| Formula | Symmetry | System | Functional | Cell volume per atom [A^3/atom] | measured |
|---|---|---|---|---|---|
| TaPt5 | Cmmm, #65 | pressurized to 4 GPa | r²SCAN+SOC | 15.3 | - |
| anticotunnite Li2O | - | - | optB88-vdW | 8.0 | Li2O (Fm-3m): volume = 8.23 Å³/atom (diffraction) |
| GaAlP2 | P2/m, #10 | - | PBEsol+D4 | 20.2 | - |
| Zr2GaC | R-3m, #166 | - | r²SCAN+rVV10 | 16.7 | - |